{"formula": "zinc blende ZnS", "sg": "F-43m", "xc": "LDA", "lattice constant a [Å]": 5.304, "ρ [g/cm3]": 4.338, "average nearest-neighbor distance [Å]": 2.297, "average distance between S and its 4 nearest neighbours [Å]": 2.297, "observed": "a = 5.406 Å (zincblende), density 4.079 g/cm³ (cubic, single crystal, 302 K)"}
{"formula": "orthorhombic NbO₄Ti", "sg": "No. 65", "case": "(010) face, t_film = 10.1 Å", "xc": "PBEsol", "average nearest-neighbor distance [Å]": 1.931, "film thickness measured between the outermost atomic centers [Å]": 9.332, "shortest interatomic distance [Å]": 1.822}
{"formula": "Si2N2O", "sg": "Cmc21", "xc": "r2SCAN", "volume per atom [Å^3/atom]": 11.9, "observed": "volume 11.70 Å³/atom (diffraction)"}
{"formula": "ZB indium monoarsenide", "xc": "PBE", "volume per atom [Å^3/atom]": 29.4, "observed": "volume 27.79 Å³/atom (diffraction)"}
{"formula": "ordered Sb₂S₀.₅Se₂.₅", "case": "nanosheet", "xc": "PBEsol", "lattice constant a [Å]": 3.975, "cell parameter along the b axis [Å]": 6.882, "vertical distance between the top and bottom atoms [Å]": 6.821}
{"formula": "rhombohedral lithium aluminide (LiAl)", "sg": "No. 166", "case": "Mg substitutional on Li (Mg(Li)), 25% Mg-doped, under +2% (111) epitaxial strain", "xc": "PBEsol", "lattice constant a [Å]": 4.558, "lattice parameter c [Å]": 11.19, "average of the 8 shortest interatomic distances from the doping site [Å]": 2.829, "relative variation of the volume per atom [%]": 2.688}
{"formula": "ordered ZrNCl₀.₇₅Br₀.₂₅", "case": "nanosheet", "xc": "HSE06@PBE", "calculated band gap [eV]": 3.14}
{"formula": "schafarzikite-type NiO₄Sb₂", "case": "Ge substitutional on Sb (Ge(Sb)), 1 of 8 replaced", "xc": "PBE", "remark": "not the ground state; doubtful: it includes the strain energy of another functional's geometry", "substitutional energy [eV]": -0.07}
{"formula": "CdAlInTe4", "sg": "I-4", "xc": "LDA", "calculated band gap [eV]": 1.13}
{"formula": "orthorhombic tin(II) oxide (SnO)", "sg": "No. 31", "case": "nanosheet, 3-layer", "xc": "rev-vdW-DF2", "electron affinity (EA) [eV]": 3.36, "observed": "SnO (P4/nmm): electron affinity 3.8 eV (printed film about 4 nm thick, UPS)"}
{"formula": "MgCr2O4", "sg": "I41/amd", "case": "neutral H interstitial, 28-atom cell", "xc": "PBEsol", "total spin magnetic moment of the cell [μB]": 1, "maximum local spin moment [μB]": 3.134}
{"formula": "monoclinic ordered Mg₀.₂Zn₀.₈O", "sg": "No. 8", "case": "N substitutional on O (N(O)) (site 5 of 5), doped with 6.67% nitrogen", "xc": "r2SCAN", "total spin magnetic moment of the cell [μB]": 1, "maximum local spin moment [μB]": 0.349}